WMoSe4 (Pmma), sheet, 2 layers / HSE06 / EA 3.74 eV
GeSb2Se2Te2 (R3m), sheet, 1 layer / r2SCAN+rVV10 (remark: doubtful) / EA 5.15 eV
alpha-SnSe, 2D sheet, number of layers: 2 / LDA / EA 3.85 eV [measured: SnSe (orthorhombic (GeS-type, Pnma)): electron affinity = 4.03 eV ((100) face, photoemission plus optical absorption)]
(0 1 0) HfSiO4 surface (Cmmm), d_slab = 13.0 Å / LDA / EA 6.15 eV